Calculated properties

PBE run on α-gallium(III) nitride, biaxially strained by +3.6% in the (0001) plane finished: cell volume per atom = 12.4 Å^3/atom [observed: unstrained GaN (P63mc): volume = 11.52 Å³/atom (diffraction)]
PBE run on antiperovskite Sc3InN (Pm-3m) finished: cell volume per atom = 17.8 Å^3/atom [observed: volume = 17.60 Å³/atom (diffraction)]
PBE run on ordered Al0.5Ga0.5P (P-4m2) finished: cell volume per atom = 20.9 Å^3/atom
MEAM (force field) run on moissanite-6H (silicon carbide) finished: cell volume per atom = 10.4 Å^3/atom [observed: volume = 10.36 Å³/atom (6-layer polytype, diffraction)]
PBE+D3 run on LaAlSi (I41md), biaxially strained by +2% in the (001) plane finished: cell volume per atom = 23.1 Å^3/atom
PET-OMAD-S (machine-learned potential) run on SbGa2AlN4 (P3m1) finished: cell volume per atom = 12.5 Å^3/atom
r2SCAN run on Ag5PS4Cl2 (Amm2), ε_[001] = +2%, uniaxial finished: cell volume per atom = 21.7 Å^3/atom [observed: unstrained Ag5PS4Cl2 (Amm2): volume = 21.53 Å³/atom (diffraction)]
PBE+U run on NaLiCoO2 (P21/c) finished: cell volume per atom = 11.6 Å^3/atom
PBEsol run on MoSi2C3 (P3m1), biaxially strained by +1% in the (0001) plane finished: cell volume per atom = 11.3 Å^3/atom
MEAM (force field) run on PdNi7 (Pmmm), biaxially strained by -0.75% in the (001) plane finished: cell volume per atom = 11.4 Å^3/atom
PET-OMat-S (machine-learned potential) run on WMoAsP (Pmm2), +3% uniaxial strain along [010] finished: cell volume per atom = 15.5 Å^3/atom
PBE run on Ru5PdGe2Si (Amm2) finished: cell volume per atom = 14.6 Å^3/atom
PET-OMat-S (machine-learned potential) run on RbCuScN2 (P-4m2) finished: cell volume per atom = 19.1 Å^3/atom
PET-OMAD-S+D3(BJ) (machine-learned potential) run on periclase (magnesia) finished: cell volume per atom = 9.1 Å^3/atom [observed: volume = 9.34 Å³/atom (diffraction)]
SevenNet-l3i5 (machine-learned potential) run on Ag2Nb8O21 (C2/m) finished: cell volume per atom = 11.9 Å^3/atom
PBEsol run on fluorite ruthenium oxide finished: cell volume per atom = 9.1 Å^3/atom [observed: RuO2 (P42/mnm): volume = 10.46 Å³/atom (diffraction)]
PBE run on MnNiInSn (F-43m) finished: cell volume per atom = 18.3 Å^3/atom
PBE+D3(BJ) run on PtS2 (platinum(IV) sulfide) (P-3m1) finished: cell volume per atom = 17.2 Å^3/atom [observed: volume = 18.26 Å³/atom (diffraction)]
PBEsol run on NbP (P-6m2) finished: cell volume per atom = 15.6 Å^3/atom
PET-MAD-S 1.6 (machine-learned potential) run on CdAs (F-43m) finished: cell volume per atom = 27.6 Å^3/atom
PET-MAD-S 1.6 (machine-learned potential) run on HfN (hafnium mononitride) (P63/mmc), ε_[0001] = -0.8%, uniaxial finished: cell volume per atom = 11.4 Å^3/atom [observed: unstrained HfN (Fm-3m): volume = 11.53 Å³/atom (diffraction)]
PBEsol+D3(BJ) run on NaLiSiH6 (F-43m), ε_[111] = -0.5%, uniaxial finished: cell volume per atom = 9.0 Å^3/atom
MACE-MPA-0 (machine-learned potential) run on Cu2TaNbO6 (R-3) finished: cell volume per atom = 11.5 Å^3/atom
GFN1-xTB (tight binding) run on B4As3Sb (Cm), -1% biaxial strain in the (001) plane finished: cell volume per atom = 13.6 Å^3/atom